Computed values

According to DFT-r2SCAN, Co4Si (I4/m) (-0.5% uniaxial strain along [001]) has a lattice constant a of 5.495 Å, a lattice constant c of 3.578 Å, a density of 8.109 g/cm³, a mean distance to the nearest neighbour of 2.438 Å, a shortest distance from Co to its first shell of neighbours of 2.438 Å and a longest distance from Co to its first shell of neighbours of 2.507 Å.
According to DFT-r2SCAN, the Ta-Al-W compound Ta4AlW5 (No. 123) (biaxial ε_∥ = +0.5%, (001) plane) has a lattice constant a of 3.294 Å, a lattice constant c of 15.32 Å, a density of 16.68 g/cm³, a mean distance to the nearest neighbour of 2.775 Å, a shortest distance from W to its first shell of neighbours of 2.692 Å and a longest distance from W to its first shell of neighbours of 3.294 Å.
According to DFT-r2SCAN, indium gold antimonide (InAu2Sb) (No. 166) (+0.8% [1-100] uniaxial strain) has a lattice constant a of 4.203 Å, a lattice constant c of 18.07 Å, a density of 11.44 g/cm³, a mean distance to the nearest neighbour of 2.846 Å, a shortest distance from Sb to its first shell of neighbours of 2.851 Å and a longest distance from Sb to its first shell of neighbours of 2.854 Å.
At the DFT-PBEsol level, gallium aluminum indium phosphide (Ga2Al2In3P7) (No. 44) shows a lattice constant a of 3.977 Å, a lattice constant b of 27.87 Å, a lattice constant c of 5.634 Å, a density of 4.013 g/cm³ and a mean distance to the nearest neighbour of 2.401 Å.
At the DFT-r2SCAN level, silver mercury aluminum sulfide (AgHg2AlS4) (No. 121) shows a lattice constant a of 5.836 Å, a lattice constant c of 11.06 Å, a density of 5.858 g/cm³ and a mean distance to the nearest neighbour of 2.377 Å.
At the DFT-r2SCAN level, AgCu2PS4 (Pmn21) (+1.6% biaxial strain in the (001) plane) shows a lattice constant a of 7.756 Å, a lattice constant b of 6.368 Å, a lattice constant c of 6.109 Å, a density of 4.339 g/cm³, a mean distance to the nearest neighbour of 2.193 Å and a shortest distance from P to its first shell of neighbours of 2.082 Å. In experiments on AgCu2PS4 (Pmn21), a = 7.632, b = 6.292, c = 6.176 Å (single crystal, 293 K, single-crystal X-ray diffraction, on the paper's own axes).
At the DFT-r2SCAN level, calcium tin sulfide (CaSnS2) (No. 123) shows a lattice constant a of 4.073 Å, a lattice constant c of 5.765 Å, a density of 3.872 g/cm³ and a mean distance to the nearest neighbour of 2.880 Å.
According to DFT-r2SCAN, PbLaSbO6 (No. 149) (at a pressure of 10 GPa) has a lattice constant a of 5.407 Å, a lattice constant c of 4.936 Å, a density of 7.492 g/cm³, a mean distance to the nearest neighbour of 2.038 Å, a shortest distance from Pb to its first shell of neighbours of 2.139 Å and a longest distance from Pb to its first shell of neighbours of 2.139 Å.